Computed values

AuClTe₂ in Cmcm, orthorhombic, axes a < c < b | r²SCAN (remark: without dispersion, so weakly bound layers or chains may lie too far apart) | a 4.063 Å | cell length b 12.204 Å | c-axis length 8.883 Å; vs lab value: a = 4.02, b = 11.867, c = 8.773 Å (diffraction, on the paper's own axes)
gaseous Ti(NMe2)2(OH), name: bis(dimethylamido)(hydroxo)titanium | binary-encounter-Bethe (BEB) theory on Hartree-Fock orbitals with an ωB97M-V threshold (remark: not checked against measurements; Hartree-Fock's electronic state may differ from DFT's) | maximum of the total ionization cross section σ_ion(E) for electron collisions 21.0 Å² | electron energy at the ionization cross section maximum 78 eV
surface reaction CH₂C(C)C(C)CO_ads → CH₂C(C)CC_ads + CO_ads over Ru(0001) | harmonic transition-state theory on rev-vdW-DF2 (remark: this method missed its lab check on barriers) | lg(k_fwd/s⁻¹) at 200 °C 6.9 | lg(k_fwd/s⁻¹) at 300 °C 8.1 | lg(k_fwd/s⁻¹) at 400 °C 8.9 | log₁₀(k_−1/s⁻¹), reverse step, per site with θ = 1 for each reacting adsorbate, T = 300 °C 1.9
InN, P in an interstitial position (Pᵢ) | r²SCAN (remark: the guest may have taken a host atom's site) | d_min(P–N), q = +5 1.68 Å
amorphous Al₂O₃ surface with an OH density of 7.2 nm⁻², MoO2Cl2 adsorbed on a full inhibitor layer of HCOOH (bound by HCOOH + OH* → CHO2* + H2O; 4.5 per nm²), less one molecule per cell,, 1.11 nm² cell | transition-state theory on HSE06-D3(BJ)//r²SCAN+rVV10 (remark: not checked against measurements; one patch of a glass that a learned potential made; the slab has a lower form; with estimated vibrations) | activation energy for molecular desorption from the Arrhenius equation at 400 °C 0.81 eV | common logarithm of k_des in s⁻¹ for the molecularly adsorbed species leaving intact at 250 °C 9.5 | common logarithm of k_des in s⁻¹ for the molecularly adsorbed species leaving intact at 400 °C 11.2 | common logarithm of k_des in s⁻¹ for the molecularly adsorbed species leaving intact at 550 °C 12.3
an antiparallel bilayer of ZrSe2 sliding from AbC AcB to AbC BaC stacking, under a vertical pressure of 2 GPa, sites lettered from the bottom, anions in capitals | optB86b-vdW (remark: the same calculation in r2SCAN+rVV10 missed its lab check; sensitive to the choice of valence shells) | Frenkel–Kontorova width of a shear-type domain wall 3.16 nm
pristine monoclinic HfO₂(1̄11), reaction Hf(OCH3)2* + CH3OH(g) → Hf(OCH3)3* + H* (on O) at a top Hf atom (originally bonded to 6 O), 1.31 nm² cell | HSE06-D3(BJ)//r²SCAN+rVV10 (remark: not checked against measurements; a state may be metastable) | ligand uptake energy (negative = exothermic) -1.02 eV
oxygen impurity at the CSL Σ3 (112)[11̄0] symmetric tilt boundary in face-centred cubic copper, one solute atom per 0.63 nm² | GGA-PBEsol (remark: the same calculation in r2SCAN missed its lab check) | solute binding energy at the most stable site relative to an interstitial site in bulk Cu, negative if bound -0.77 eV
bond scission of adsorbed C₂H₄ that gives CH₂CH* and H* on cobalt (0001) | harmonic transition-state theory on rev-vdW-DF2 (remark: this method missed its lab check on barriers) | lg(k_fwd/s⁻¹) at 200 °C 8.7 | lg(k_fwd/s⁻¹) at 300 °C 9.5 | lg(k_fwd/s⁻¹) at 400 °C 10.0 | log₁₀(k_−1/s⁻¹), reverse step, per site with θ = 1 for each reacting adsorbate, T = 300 °C 8.8 | log10 of the fraction of gas-phase collisions with the surface that lead to reaction at 300 °C 0.0
Al/Sc-terminated L12 Al3Sc(100) with a flat, clean surface, primitive surface cell | LAK + Boltzmann transport (remark: the same calculation in r2SCAN missed its lab check on pure metals) | complement of the specularity parameter, 1 - p (0 for specular scattering) 0.004 | thickness-normalized surface resistivity contribution, Δρ·t per surface, thick film 0.10 μΩ cm nm | pre-relaxation diffuseness 1 - p of electron scattering (0 if perfectly specular) 0.007 | resistivity increase due to surface scattering times film thickness, per surface, for thick films with specularity set to zero 26.88 μΩ cm nm
the Si-terminated fluorite CoSi2(111) / 3.3 F atoms per nm² / Si-terminated fluorite CoSi2(111) junction, listed from the bottom up, close-packed rows parallel, the two leads aligned | r²SCAN (remark: this method missed its lab check; an idealized interface) | lowest work of separation over all cuts 2.19 J/m²
the gas-phase dissociative ionization e⁻ + Sb(vinyl)2 → Sb(vinyl) + C2H3⁺ + 2 e⁻ | ωB97M-V//ωB97X-D3(BJ) (remark: not checked against measurements) | thermodynamic energy threshold E_thr at 0 K 11.18 eV
surface decomposition of SiH₂F₂* to SiH₂F* + F* on the Si termination of Mo₃Si(110) | harmonic transition-state theory on optB88-vdW//rev-vdW-DF2 (remark: the same calculation in rev-vdW-DF2 missed its lab check on barriers) | lg(k_fwd/s⁻¹) at 200 °C 5.3 | lg(k_fwd/s⁻¹) at 300 °C 6.6 | lg(k_fwd/s⁻¹) at 400 °C 7.5 | log₁₀(k_−1/s⁻¹), reverse step, per site with θ = 1 for each reacting adsorbate, T = 300 °C 9.6 | log10 of the fraction of gas-phase collisions with the surface that lead to reaction at 300 °C -0.1
an extra O atom in amorphous W2N, mean over cells, most stable site half filled in equilibrium with ideal triplet O2 gas | r²SCAN (remark: not checked against measurements; a cell of the glass isn't fully settled; a learned potential made the glass) | base-10 logarithm of the gas pressure in bar at 25 °C -92.5 | base-10 logarithm of the gas pressure in bar at 100 °C -72.0 | base-10 logarithm of the gas pressure in bar at 400 °C -35.6
otherwise H-covered Si(001)-2×1, with its top layer of Ge, reaction Cl* + H* → HCl(g) (recombinative desorption) with one atom from each of two neighbouring top atoms that aren't dimerised (GeH-Cl and GeH-H), 2.36 nm² cell | rev-vdW-DF2//r²SCAN+rVV10 (remark: not checked against measurements) | reaction energy to the separated products 0.42 eV
gaseous PbF, name: lead monofluoride | binary-encounter-Bethe (BEB) theory on Hartree-Fock orbitals with an ωB97M-V threshold (remark: not checked against measurements; too low, as an outer core shell is left out) | electron-impact ionisation rate coefficient for Maxwellian electrons at kT = 2 eV 5.3e-16 m³/s | electron-impact ionisation rate coefficient for Maxwellian electrons at kT = 3 eV 2.6e-15 m³/s | electron-impact ionisation rate coefficient for Maxwellian electrons at kT = 5 eV 1.1e-14 m³/s | electron-impact ionisation rate coefficient for Maxwellian electrons at kT = 10 eV 4.3e-14 m³/s